DFT results

| compound | space group | system | functional | remark | cell volume per atom [A^3/atom] | experiment |
|---|---|---|---|---|---|---|
| ZnBaSiGe2 | I4mm | - | PET-OMat-S (machine-learned potential) | - | 22.4 | - |
| L10 PdMn | P4/mmm | - | SevenNet-l3i5 (machine-learned potential) | doubtful: it relaxed to a cell whose proportions differ from the given one's by over 8% | 15.3 | volume 14.84 Å³/atom (diffraction) |
| Cd2MgS2Te | P3m1 | +1.5% (0001) biaxial strain | r2SCAN meta-GGA | - | 28.1 | - |
| Ca3SeC3 | P-6m2 | - | DFT-LDA | - | 17.9 | - |